LuTaAs2 in P63/mmc; HSE; wavenumber of the lowest-lying optical phonon at the Brillouin zone centre (negative if imaginary): 64.75 1/cm
TiCuAl2 in P4/mmm; HISS; DOS within ~0.2 eV of EF: 0.326 states/eV per atom; mean carrier speed at the Fermi energy: 6.208 10⁵ m/s; modulus of rigidity (Hill average): 80.49 GPa; Hill Young's modulus EH: 199.1 GPa; c11: 205.5 GPa; c12: 89.82 GPa
Hf2ZrIr6Pt3 in C2/m, +1.5% biaxial strain in the (001) plane; AM05; volume: 15.5 Å³ per atom
CsNaC2 in Pmmn; GGA-PBEsol; highest zone-center phonon frequency of the computed cell: 1843 1/cm
AuPt in P-6m2; LDA; computed electronic band gap: 0.00 eV; vs lab value: Au0.5Pt0.5 (alloy): band gap = 0 eV (metallic, no gap)
AgTlSTe in I212121; MACE-MPA-0 (machine-learned potential); E_form: -0.14 eV atom⁻¹
LiNb3O8 in C2/c; GGA-PBEsol; E_form: -2.69 eV atom⁻¹
Cr7Al2 in P-3m1; HSE03; DOS within ~0.2 eV of EF: 0.471 states/eV per atom
K3Ag3P2 in R-3m; r²SCAN; static dielectric constant ε0: 12.2
CaCP2 in R-3m; r²SCAN; computed Eg^dir: 1.047 eV
Hf2ZrTiN4 in Pmm2; SevenNet-0 (machine-learned potential); volume: 11.4 Å³ per atom
ZrNi6Al in P4/mmm, -1.5% biaxial strain in the (110) plane; r²SCAN; ε⊥ (normal to the (110) plane): 1.349 %
ZrSn2S5Se in P3m1, -1.6% biaxial strain in the (0001) plane; HSE06+D3(BJ); wavenumber of the lowest-lying optical phonon at the Brillouin zone centre (negative if imaginary): 26.37 1/cm
Ca2FeO3 in P-3m1; GGA-PBEsol (remark: without LO-TO splitting); top zone-centre optical mode: 494 1/cm
HfZrMoN3 in P-6m2; PET-MAD-S 1.6 (machine-learned potential); E_form: -1.35 eV atom⁻¹
MgHfIrGa in F-43m; r²SCAN (remark: without LO-TO splitting); top zone-centre optical mode: 307 1/cm
AlInSSe2 in Cc; AM05; computed electronic band gap: 1.41 eV
In2Si2O7 in C2/m; SevenNet-l3i5 (machine-learned potential); volume: 12.4 Å³ per atom; vs lab value: volume = 11.89 Å³/atom (300 K, diffraction)
CaIrP in P-6m2; LDA; volume: 18.8 Å³ per atom
Ag2CuZn in P4mm; GGA-PBEsol; ρ: 9.848 g/cm3; average nearest-neighbour interatomic distance: 2.591 Å; lattice parameter a: 2.901 Å; cell parameter along the c axis: 6.904 Å; mean distance between the silver site and the 12 closest atoms: 2.821 Å
LiSeS7 in Cm; HSE06+D3(BJ); wavenumber of the lowest-lying optical phonon at the Brillouin zone centre (negative if imaginary): -126.7 1/cm
ZnMoPt6 in P4/mmm, on the lattice of MgMoPt6; HSE; DOS within ~0.2 eV of EF: 0.459 states/eV per atom
Sn4C5 in I4/m; r²SCAN (remark: without LO-TO splitting); top zone-centre optical mode: 528 1/cm
GaBr2I in P63/mmc, -1.5% biaxial strain in the (11-20) plane, other dimensions held; WC; computed electronic band gap: 0.74 eV